[GGA-PBEsol] β-Si3N4, under 8 GPa pressure: lowest optical phonon at the zone centre (negative if imaginary) = 167.2 cm⁻¹
[r²SCAN+D4] CuSe in P4/nmm (remark: doubtful: it includes the strain energy of another functional's geometry): energy of formation = -0.12 eV per atom [measured: CuSe (P63/mmc): formation enthalpy -39.6 kJ/mol (at 298 K, by calorimetry)]
[PET-OMAD-S (machine-learned potential)] HgCu2 in P-3m1: volume = 14.8 Å³ per atom
[MACE-MPA-0 (machine-learned potential)] HfTiC2 in P-6m2 (remark: doubtful: it relaxed to a cell whose proportions differ from the given one's by over 8%): energy of formation = -0.77 eV per atom
[SevenNet-0 (machine-learned potential)] ScInN2 in P4/mmm, constrained to the ScGaN2 lattice: lowest optical phonon at the zone centre (negative if imaginary) = 153.6 cm⁻¹
[GGA-PBEsol] Ta2O5 in Cmmm, -1% [010] uniaxial strain (remark: without LO-TO splitting): top optical phonon = 863 cm⁻¹
[SevenNet-l3i5 (machine-learned potential)] perovskite CdSnO3: energy relative to the Cm structure = -93.49 meV/atom
[DFT-LDA] SnPtS4, 2D slab, +0.5% in-plane biaxial strain: calculated smallest direct gap = 1.626 eV
[r²SCAN] zinc-blende SnGe: volume = 28.8 Å³ per atom
[GGA-PBEsol] In2Ga4AlP7 in Imm2: lattice constant a = 3.931 Å, lattice constant b = 3.933 Å, lattice constant c = 39.08 Å, density = 4.136 g/cm³, mean distance to the nearest neighbour = 2.400 Å
[GGA-PBE] RbTl2Bi in Fm-3m, biaxially strained by +1.6% in the (001) plane, cell otherwise fixed: mean distance to the nearest neighbour = 3.629 Å, shortest distance from Bi to its first shell of neighbours = 3.629 Å, longest distance from Bi to its first shell of neighbours = 3.629 Å
[HSE06@PBE] PbSnO3 in Amm2: calculated smallest direct gap = 3.436 eV [measured: PbSnO3 (Fd-3m): band gap 2.8 eV (powder, UV-vis diffuse reflectance)]